1. CrFe2NiB4 [Pmma], double counting: fixed, bands: r2scan, kelvin: 600: r2SCAN+DMFT at 600 K with a fixed double counting, paramagnetic band gap of the paramagnetic state from DMFT 0.0 eV, maximum persistent local magnetic moment along one axis in the paramagnetic state (DMFT) 1.06 μ_B, maximum root-mean-square z component of the instantaneous local moment in DMFT 1.94 μ_B
2. V4SbTe3 [P6_3/mmc]: r2SCAN+rVV10 maximum local magnetic moment 2.45 μ_B, magnetic polarization J 0.00 T, magnitude of the spin polarisation of the Fermi-level density of states 0.00 %, energy change from FM to the most stable non-FM ordering -105 meV per magnetic atom
3. TiNb2O5 [R-3]: r2SCAN+U (remark: the magnetic order is undecided) net spin moment 0.03 μB per atom
4. MnFe2P3 [Pnma], double counting: fixed, bands: pbesol, kelvin: 600: PBEsol+DMFT at 600 K with a fixed double counting smaller of the magnetic-ion shares of the valence and conduction band edge states in DMFT, taken as 0 when no gap exists or a wide band sets it 0.00 %
5. BiScIrO6 [P2_12_12_1]: r2SCAN+rVV10 ΔH_f -1.76 eV/atom
6. NaTlFeSc2S5 [P3m1]: r²SCAN calculated density 4.17 g/cc, E_coh per atom 4.59 eV/atom
7. YSi2N3 [P2_13]: the learned potential PET-MAD, at its own relaxed structure and not DFT's mean atomic volume of the MLFF-optimized structure 14.43 Å³ per atom, MLIP formation energy (MLIP-relaxed structures) -1.238 eV/atom, ML-potential decomposition energy (negative if stable, all structures relaxed with the same potential) 212 meV/atom
8. MoO [I4_132]: r²SCAN calculated density 7.99 g/cc, decomposition energy (negative if stable) 61 meV/atom, E_coh per atom 5.76 eV/atom, DOS(E_F) 0.56 per eV per atom
9. Mn2Au2O5 [C2/m]: r2SCAN+U net spin moment 0.00 μB per atom
10. NbVS3 [P-6m2]: r2SCAN+rVV10 average volume per atom 16.8 Å³ per atom
11. Ba2SnO3 [P-3]: r²SCAN average volume per atom 21.0 Å³ per atom
12. ZnAl2S4 [R32]: DD-r2SCANH with spin-orbit coupling calculated bandgap energy 4.53 eV; vs measured: ZnAl2S4 (spinel, Fd-3m): band gap 3.42 eV
13. VNiSi2 [Pnnm]: r²SCAN average volume per atom 12.1 Å³ per atom
14. ZrFe2Cu [R-3m]: r²SCAN calculated bandgap energy 0.00 eV
15. Fe2O3 [P-1]: r2SCAN+U calculated density 4.84 g/cc, decomposition energy (negative if stable) 37 meV/atom; vs measured: Fe2O3 (R-3c): density 5.25 g/cm³ (288 to 293 K)
16. AlMo2(BO3)3 [P-3]: r2SCAN+U average volume per atom 9.4 Å³ per atom
17. Mg3VN2Se2 [Cmcm]: PET-OMat, harmonic, on a structure that the potential relaxed and DFT didn't lowest Γ-point optical phonon frequency from a machine-learned potential (negative if imaginary) 12 cm-1, ω_max(Γ) (MLIP, no LO-TO splitting) 915 cm-1, phonon ω_min over cell-doubling q (ML potential, < 0 if imaginary) -27 cm-1, most negative phonon frequency (MLIP, 0 if no imaginary modes) -27 cm-1, phonon ω_max (MLIP) 915 cm-1
18. LiAlHO [P2/m]: r2SCAN+rVV10 average volume per atom 9.2 Å³ per atom
19. HfTe4 [Ibam]: rev-vdW-DF2 average volume per atom 33.1 Å³ per atom
20. K2Nb3VO11 [P1]: r²SCAN average volume per atom 12.2 Å³ per atom
21. PtIrBr7 [P-1]: r2SCAN+rVV10 calculated density 6.45 g/cc, decomposition energy (negative if stable) 2 meV/atom, E_coh per atom 3.02 eV/atom
22. CsFeO2 [Cc]: r2SCAN+U maximum local magnetic moment 3.67 μ_B, magnetic polarization J 0.00 T, energy change from FM to the most stable non-FM ordering -345 meV per magnetic atom; vs measured: CsFeO2 (Pbca): ordered moment 3.9 μB (for Fe, neutron powder diffraction)
23. KCeCl3 [Pnma]: r2SCAN+U modulus of elasticity in shear 12 GPa, Young's modulus (Y) 29 GPa
24. AgBiF4 [I4_1/amd]: HSE calculated direct band gap 4.87 eV, calculated band gap in the presence of spin-orbit coupling 4.14 eV